First-principles data

formula; space group; system; functional; remark; result; measured
orthorhombic Hf3InTi2; Cmmm, No. 65; at 3 gigapascals; PET-MAD-S 1.6 (machine-learned potential); without LO-TO splitting; highest optical phonon frequency at Γ 219 cm⁻¹; -
tetragonal AsB2P; P-4m2, No. 115; at 8 gigapascals; LDA; doubtful; static ε_r 9.7; -
cubic PtSnZr; F-43m, No. 216; -; HSE06; -; theoretical E_gap 1.33 eV; -
orthorhombic NiPdPt2V2; Pmm2, No. 25; -; PBEsol; -; volume per atom 13.4 Å³ per atom; -
Rb2SCl6; Fm-3m; -; PBEsol; -; volume per atom 26.5 Å³ per atom; -
orthorhombic BiCdLi2MgSb; Pmm2, No. 25; -; PET-MAD-S 1.6 (machine-learned potential); -; "shear modulus (VRH average) 24.77 GPa; Young's modulus (Voigt–Reuss–Hill average) 61.03 GPa; Poisson's ratio ν_H in the Hill approximation 0.232; polycrystalline longitudinal sound velocity 3.682 km/s; S-wave velocity of the polycrystalline material 2.176 km/s; elastic Debye temperature θ_D 243.9 K"; -
trigonal C2Ga2V3W; P3m1, No. 156; -; MS-PBEl; -; DOS within ~0.2 eV of E_F 0.555 states/eV per atom; -
rhombohedral ordered Hg0.2Mg0.8Se0.4Te0.6; R3m, No. 160; -; SevenNet-0 (machine-learned potential); -; lowest Γ-point phonon frequency excluding acoustic modes (imaginary reported as negative) 23.33 cm⁻¹; -
Al3InP2AsSb; P1; -; r2SCAN; -; volume per atom 24.3 Å³ per atom; -
trigonal AsClTe; P3m1, No. 156; -; BEEF-vdW; -; bulk modulus 17 GPa; -
β-gallium nitride; -; -; TM; -; volume per atom 11.4 Å³ per atom; GaN (P63mc): volume 11.52 Å³/atom (diffraction)
Li2BaTiO4; I-42m; -0.75% uniaxial strain along [001]; r2SCAN; -; "length of lattice vector a 5.449 Å; unit cell dimension c 7.131 Å; mass density 4.126 g/cm3; mean nearest-neighbour (NN) spacing 1.995 Å; minimum first-shell distance around O 1.826 Å; distance from oxygen to the furthest atom in its first coordination sphere 1.826 Å"; -
orthorhombic STi3; Cmcm, No. 63; -; HSE06; without LO-TO splitting; highest optical phonon frequency at Γ 392 cm⁻¹; -
Zn2ScGa3O8; R-3m; on the lattice of Zn2AlGa3O8; GW (G0W0 from r2SCAN); -; theoretical smallest valence-to-conduction band gap at the same k-point 5.239 eV; -
orthorhombic LuMgNO; Pmma, No. 51; -; BEEF-vdW; -; effective mass of electrons 0.29 mₑ; -
rhombohedral Al2RhS6Sc; R-3, No. 148; -; r2SCAN; -; effective mass of electrons 1.00 mₑ; -
ZrTiSi; I4/mmm; -1.2% biaxial strain in the (001) plane; r2SCAN; -; "DOS within ~0.2 eV of E_F 0.861 states/eV per atom; E(ε) − E(0) 4.482 meV/atom; average in-plane normal stress (+ tensile, − compressive) -3.486 GPa"; -
InGa2BN4; R3m; -; SevenNet-l3i5 (machine-learned potential); -; volume per atom 11.3 Å³ per atom; -
cubic AgCuSnZr; F-43m, No. 216; -; HSE06; without LO-TO splitting; highest optical phonon frequency at Γ 159 cm⁻¹; -
orthorhombic GeO4Ti; Pmc21, No. 26; -; r2SCAN; doubtful: two programs disagree under PBEsol; volume per atom 12.8 Å³ per atom; -
trigonal Cd6SSe5; P3m1, No. 156; -; r2SCAN+D3(BJ); -; volume per atom 27.8 Å³ per atom; -
In2AlBi3; Cm; -; PET-OMAD-S (machine-learned potential); -; lowest Γ-point phonon frequency excluding acoustic modes (imaginary reported as negative) 17.83 cm⁻¹; -
tetragonal ordered Sn0.25Si0.75; P-4m2, No. 115; at 0.5 gigapascals; vdW-DF-C09; -; theoretical smallest valence-to-conduction band gap at the same k-point 0.465 eV; -
monoclinic CoNiPt2; C2/m, No. 12; -; HSE06; -; lowest Γ-point phonon frequency excluding acoustic modes (imaginary reported as negative) 122.4 cm⁻¹; -